First-principles data

[r2SCAN] HoPd2Ge (space group Pnma): density = 10.39 g/cm³, energy above competing phases = -10 meV/atom, states at Fermi level = 0.32 per eV per atom
[HSE06] CsRbO (space group F-43m): computed band gap = 2.8 eV
[PBEsol] ZrNi2Sb (space group P63/mmc): resistivity at 300 K of a square wire 8 nm wide = 55.8 μΩ cm
[r2SCAN] alpha-lanthanum metaborate: volume = 11 Å³ per atom; vs experimental value: volume = 10.60 Å³/atom (diffraction)
[r²SCAN+rVV10] ZnSr2N2 (space group I4/mmm): electron effective mass = 0.44 electron masses
[HSE06+D3] Zn3In2Te6 (space group R3): formation energy = -0.5 eV per atom
[r²SCAN+rVV10] Ru4Y8N3 (space group P4mm): volume = 19 Å³ per atom
[r²SCAN, static, by perturbation theory] aluminogermanate sodalite Al3Li4Ge3O12Cl: largest static d for like polarisations = 0.62 pm/V, powder-averaged static d = 0.45 pm/V
[r²SCAN+rVV10] thallium(III) oxychloride (TlOCl) (space group R-3m): magnetic moment = 0.0 μB per atom
[r2SCAN] Ti4La4CaO15(10-10) surface (space group P-3c1): surface energy = 1.2 J/m²
[r2SCAN] NbMnGe (space group P-62m): largest atomic moment = 3.28 μB, magnetisation = 0.00 T, size of the spin polarisation at Fermi level = 0.0 %, lead of parallel spins over the best other order = -38 meV per magnetic atom
[HSE06] LaSb2O4Cl (space group P4/mmm): computed least direct gap = 2.55 eV
[optB86b-vdW] ThYSe4 (space group P4mm): density = 7.34 g/cm³, states at Fermi level = 0.348 per eV per atom
[r2SCAN] In6Sr (space group R-3m): density = 6.44 g/cm³, cohesive energy = 2.60 eV/atom, states at Fermi level = 0.423 per eV per atom
[anisotropic Eliashberg theory in PBEsol] Ru2SrSi2 (space group I4/mmm): superconducting temperature by anisotropic Eliashberg theory = 0.0 K
[r2SCAN] In3Y3Lu2 (space group P63/mcm): density = 7.06 g/cm³, energy above competing phases = 8 meV/atom, cohesive energy = 4.04 eV/atom, states at Fermi level = 0.82 per eV per atom
[PBEsol] Al6TiZr (space group Fm-3m): logarithmic mean energy of the phonons that couple = 25.3 meV, London penetration depth without defects = 37 nm, coherence length without defects = 4297 nm, product of λ and the phonons' mean square energy = 281 meV²
[r2SCAN] Th2LaSb3 (space group P-3m1): formation energy = -1.3 eV per atom
[isotropic Eliashberg theory in PBEsol] TiSiPo (space group P4/nmm): superconducting temperature by isotropic Eliashberg theory = 0.0 K
[DD-r²SCANH with spin-orbit coupling] double perovskite MgBa2TeO6: excess of the least direct gap over the band gap by DD-r2SCANH = 0.00 eV
[PBE] Th3Ga (space group Cmcm): density = 10.75 g/cm³, energy above competing phases = 96 meV/atom, cohesive energy = 5.55 eV/atom, states at Fermi level = 1.30 per eV per atom
[scattering in proportion to the density of states in PBEsol with spin-orbit coupling] BiTbCaTe (space group P4/mmm), temperature: 300, doping: 20: Seebeck coefficient with 10²⁰ electrons per cm³ at 300 K, with scattering in proportion to the density of states = -24 μV/K, Seebeck coefficient with 10²⁰ holes per cm³ at 300 K, with scattering in proportion to the density of states = -25 μV/K
[r2SCAN] ZnNi2CoN (space group P4/mmm): formation energy = -0.1 eV per atom
[r²SCAN, from the optical spectrum] Pt11Pd8Mg5 (space group P4/mmm): plasma energy of the free electrons = 3.29 eV